Calculated properties

Cu2SiSe3 (010) with a molybdenum trioxide (100) overlayer by r²SCAN+rVV10 -> work of separation 0.599 J/m², shortest distance across 1.67 Å, interface dipole 1.46 eV
SrPd2 (100) with a ruthenium (0001) overlayer, coincidence cell 3 by r²SCAN+rVV10 -> work of separation 2.85 J/m², shortest distance across 2.47 Å, contact potential 1.31 eV
Immm Nb3B4(001) on Pm-3n Cr3Si(100) by r²SCAN+rVV10 -> work of separation 5.65 J/m², shortest distance across 2.31 Å, contact potential 0.176 eV
ScCuS2 in P3m1 by r2SCAN -> volume 18.1 Å³ per atom; vs experimental value: volume = 18.40 Å³/atom (diffraction)